r²SCAN run on tetragonal NaAgF4 (I4/mcm) finished: volume = 13.2 Å³/atom; vs measured: volume 13.50 Å³/atom (diffraction)
r²SCAN run on Hf2Ni2Be15 (R-3m) finished: volume = 9.5 Å³/atom
r²SCAN run on cubic Ba2HgGe (Fm-3m) finished: volume = 34.4 Å³/atom
r²SCAN+rVV10 run on tetragonal CsInBr4 (I41/a) finished: volume = 40.0 Å³/atom
r²SCAN run on tetragonal LuCo4B4 (P42/nmc) finished: volume = 9.4 Å³/atom
r²SCAN+rVV10 run on tetragonal NaMg2InTe4 (I-42m) finished: volume = 35.4 Å³/atom
GGA-PBE run on monoclinic CrWO4 (C2/m) finished: volume = 10.6 Å³/atom
r²SCAN run on hexagonal Gd3CoGa5 (P-62m) finished: volume = 20.2 Å³/atom
r²SCAN run on cubic GdRu3C (Pm-3m) finished: volume = 14.3 Å³/atom
r²SCAN run on Hf3In (R3m) finished: volume = 22.4 Å³/atom
r²SCAN+rVV10 run on tetragonal Th2Po (P4/nmm) finished: volume = 32.1 Å³/atom
r²SCAN+U+rVV10 run on trigonal WMoCl6 (P-31m) finished: volume = 25.4 Å³/atom
r²SCAN+rVV10 run on orthorhombic Rb2AgVSe4 (Fddd) finished: volume = 30.2 Å³/atom; vs measured: volume 30.71 Å³/atom (diffraction)
r²SCAN run on hexagonal CrN (P-6m2) finished: volume = 8.5 Å³/atom; vs measured: CrN (Fm-3m): volume 8.92 Å³/atom (diffraction)
r²SCAN run on orthorhombic LaY2Ge6 (Immm) finished: volume = 22.2 Å³/atom
r²SCAN+rVV10 run on monoclinic AgAl2Te3I (Cm) finished: volume = 32.8 Å³/atom
r²SCAN+rVV10 run on PbHg2I6 (C2/m) finished: volume = 39.5 Å³/atom
r²SCAN run on tetragonal Ba3Fe2O6 (I4/mmm) finished: volume = 15.5 Å³/atom
r²SCAN run on tetragonal Rb2RuBr6 (I4/mmm) finished: volume = 32.2 Å³/atom
r²SCAN run on NaPtTaTe3 (P21/m) finished: volume = 26.1 Å³/atom
r²SCAN run on cubic Cs2VMnH6 (Fm-3m) finished: volume = 14.6 Å³/atom
r²SCAN run on hexagonal Na2BeNF (P63/mmc) finished: volume = 10.5 Å³/atom
r²SCAN+U run on CdCr2O7 (R-3c), no spin finished: volume = 18.0 Å³/atom
r²SCAN run on hexagonal LiLuGe (P63mc) finished: volume = 18.6 Å³/atom
HSE06 run on Hf3GeO8 (P-43m) finished: volume = 10.6 Å³/atom
r²SCAN+rVV10 run on CuFeSiO4 (I-4) finished: volume = 12.3 Å³/atom
r²SCAN run on YW2Ga4 (I4/mmm) finished: volume = 16.8 Å³/atom
r²SCAN run on rhombohedral Ba2NiIrO6 (R-3m) finished: volume = 13.5 Å³/atom
r²SCAN+U run on hexagonal KCrVF6 (P63mc) finished: volume = 15.4 Å³/atom
r²SCAN run on tetragonal ThOF (P4/nmm) finished: volume = 15.7 Å³/atom
GGA-PBE run on tetragonal NiWO4 (P42/m) finished: volume = 23.2 Å³/atom; vs measured: NiWO4 (P2/c): volume 10.65 Å³/atom (diffraction)
r²SCAN+U run on orthorhombic FeO (Cmcm) finished: volume = 10.2 Å³/atom; vs measured: FeO (R-3m): volume 10.07 Å³/atom (8 K, diffraction)